Calculated properties

Task: estimate the DFT (PBEsol) result for NiFe (space group R-3m).
Answer: volume 10.9 Å³ per atom
Experiment gives NiFe (P4/mmm) a volume of 11.49 Å³/atom (diffraction).